Computed values

When NiTeO₄ [P2₁/c] is calculated with r²SCAN+U, the net magnetic moment μ is 0.00 μ_B/atom.
When AlZn₂CuSe₄ [I-42m] is calculated with r²SCAN, the volume per atom is 22.2 Å³/atom.
When alpha-CdP₂ is calculated with HSE, the calculated E_g^dir is 2.46 eV. Experiment gives CdP2 (P43212) a band gap of 2.02 eV (single crystal, 293 K).
When Ti₆CN₃ [P2₁/m] is calculated with r²SCAN, the density is 5.09 g/cm³, the decomposition energy ΔE_d (compound minus competing phases) is 108 meV per atom, the cohesive energy is 6.40 eV per atom and the density of states at the Fermi level is 0.40 per eV per atom.
We ran r²SCAN+rVV10 on the (11-20) surface of CdInSbTe [R3m] and found that its surface energy per unit area is 0.46 J m⁻².
We ran r²SCANh on Ca₂BiO₆As [Cmc2₁] and found that its volume per atom is 14.6 Å³/atom. In the lab, it shows a volume of 14.75 Å³/atom (diffraction).
We ran r²SCAN+U on scheelite-type CrSrO₄ and found that its ΔE_f is -2.47 eV per atom. As measured, CrSrO4 (monoclinic, P21/c) has a formation enthalpy of -1435 kJ/mol.
When Magnéli phase V₆O₁₁ is calculated with r²SCAN+U, the shear modulus G is 97 GPa and the elastic modulus is 251 GPa.
We ran r²SCAN on the (010) surface of Co2Mn3O8 [Pmn21] and found that its surface energy per unit area is 1.05 J m⁻².
When Li8Sb2Te [Immm] is calculated with HSE, the calculated E_g^dir is 1.43 eV and the calculated band gap with SOC is 1.27 eV.
We ran r²SCAN on MgCdZn2S4 [I-42m] and found that its bulk elastic modulus is 68 GPa.
When V₂Cd₂O₇ [C2/m] is calculated with the RPA on formation and cohesion (on r²SCAN's orbitals), the E_f (RPA) is -2.02 eV per atom.